Calculations on Al3MnOs2 [Cmmm] (on the lattice of MnFe2Al3) with MS1 yield a calculated E_gap of 0.00 eV.
With MACE-MPA-0 (machine-learned potential), we obtain for GeNaSb [P3m1] a bulk elastic modulus of 30 GPa.
With DFT (r2SCAN), we obtain for Ag2La2O5 [C2/m] a volume per atom of 15.2 A^3/atom.
Calculations on HfSe2SnTe2 [C2/m] with DFT (LDA) (remark: doubtful: it includes the strain energy of another functional's geometry) yield a ΔEf of -0.62 eV per atom.
With hybrid DFT (HSE06), we obtain for YZn2Zr [Fm-3m] a ΔEf of -0.26 eV per atom.
With TM, we obtain for MgTe2Zn [P-4m2] (+1.2% uniaxial strain along [001]) an E_strained − E_unstrained of 0.455 meV per atom and a σ (uniaxial, tension positive) of 0.433 GPa.
Calculations on Cu3Pt2 [R-3m] (+1.2% biaxial strain in the (0001) plane) with MEAM (force field) yield an E_strained − E_unstrained of 3.431 meV per atom and an avg. in-plane stress (+ = tension) of 3.296 GPa.
With vdW-DF3-opt1, we obtain for Cd2SiS4 [I-42m] (+2% uniaxial strain along [100]) a volume per atom of 24.1 A^3/atom.
With SevenNet-0 (machine-learned potential), we obtain for YAl2ScO6 [P1] a ΔEf of -3.15 eV per atom.
With r2SCAN+D3(BJ), we obtain for In2Sb2TeS3Se2 [Pm] a mean interatomic distance between sulfur and its 4 nearest neighbouring atoms of 2.774 Å and a mean interatomic distance between tellurium and its 4 nearest neighbouring atoms of 2.873 Å.
With DFT (r2SCAN), we obtain for MgO6WZn2 [R3] a frequency of the lowest Γ-point optical mode (negative values denote imaginary frequencies) of 65.76 cm⁻¹.
Calculations on InAsO4 [I41/a] with GW (G0W0 from PBE) yield a calculated E_gap of 2.81 eV.
With DFT (PBEsol), we obtain for Al2CO [P-4m2] (-1% biaxial strain in the (001) plane) a calculated direct gap Eg,dir of 1.080 eV.
Calculations on O2SrZn [R-3m] (+1.2% biaxial strain in the (0001) plane) with HLE17 yield a calculated E_gap of 3.16 eV. Experiment gives O2SrZn (Pnma) a band gap of 3.95 eV (nanostructure, optical absorption edge).
Calculations on AsPd5Sc [P4/mmm] with SevenNet-l3i5 (machine-learned potential) yield a bulk elastic modulus of 142 GPa.
With SCAN, we obtain for gamma-N4Si3 a calculated E_gap of 4.02 eV. When it is measured, the band gap is 4.8 eV (c (cubic)).
Calculations on HgMg3S2Te2 [R3m] with optB88-vdW yield a calculated E_gap of 0.26 eV.
Calculations on Y6AlGaN2 [Fm-3m] (+2.25% shear strain between [110] and [001]) with DFT (r2SCAN) (remark: without LO-TO splitting) yield a highest Γ-point phonon frequency of 442 cm⁻¹.
With DFT (PBEsol), we obtain for As2Ba2Sr [P-3m1] a volume per atom of 35.0 A^3/atom.
With hybrid DFT (HSE06), we obtain for AlIrLiZr [F-43m] a second-order elastic constant C44 of 81.18 GPa, a Poisson's ratio from the Hill-averaged bulk and shear moduli of 0.304, a longitudinal wave velocity of the polycrystalline aggregate of 5.288 km/s, a speed of sound (shear waves, polycrystal) of 2.805 km/s and a Debye characteristic temperature from elastic data of 374.5 K.
Calculations on IrNb4 [I4/m] with HISS (remark: without LO-TO splitting) yield a highest Γ-point phonon frequency of 279 cm⁻¹.
With hybrid DFT (HSE06), we obtain for MgCdZn2Se4 [Amm2] a calculated E_gap of 2.27 eV.
With hybrid DFT (HSE06), we obtain for O4PdSe [C2/c] a calculated direct gap Eg,dir of 3.463 eV.
Calculations on O3SiZn [C2/m] with PET-OMat-S (machine-learned potential) yield a frequency of the lowest Γ-point optical mode (negative values denote imaginary frequencies) of 108.2 cm⁻¹, an average κL at 300 K of 8.331 W m⁻¹ K⁻¹ and a Tr(κL)/3 at 300 K with zero isotopic mass variance of 8.437 W m⁻¹ K⁻¹.
With DFT (r2SCAN), we obtain for AuLi3 [Fm-3m] a volume per atom of 15.3 A^3/atom. In experiments on it, the volume is 15.64 Å³/atom (diffraction).
With GW (G0W0 from r2SCAN), we obtain for OSn [Pmn2_1] a calculated direct gap Eg,dir of 3.140 eV. When OSn (P4/nmm) is measured, the smallest direct gap is 2.27 eV.
Calculations on Sn2YZn [P4/nmm] (-0.5% biaxial strain in the (001) plane) with DFT (r2SCAN) yield a perpendicular strain ε⊥ along the (001) normal of 0.491 %.
Calculations on Al2AsIn2PSb2 [Cm] (-0.5% uniaxial strain along [100]) with HISS yield a volume per atom of 27.4 A^3/atom.
With DFT (PBEsol), we obtain for RhTa [P4/mmm] a resistivity ρ at 300 K of 12.5 micro-ohm cm.
With DFT (r2SCAN), we obtain for AuBaCaGa [R3m] an average DOS within approximately ±0.2 eV of the Fermi level of 0.624 states/eV per atom, a directionally averaged bare plasma frequency of 3.070 eV, an in-plane Drude plasma frequency of 3.233 eV, an ωp ∥ c of 2.716 eV, a direction-averaged ρλ of 27.04 10⁻¹⁶ Ω m² and a basal-plane ρλ of 24.45 10⁻¹⁶ Ω m².
With PET-OMat-S (machine-learned potential), we obtain for CGaMn2 [P6_3/mmc] (on the lattice of Mo2GaC) a frequency of the lowest Γ-point optical mode (negative values denote imaginary frequencies) of 49.93 cm⁻¹.
With DFT (PBEsol), we obtain for F6GeLiRb [P312] (+2.4% shear strain between [0001] and [1-100]) a static k value of 5.2.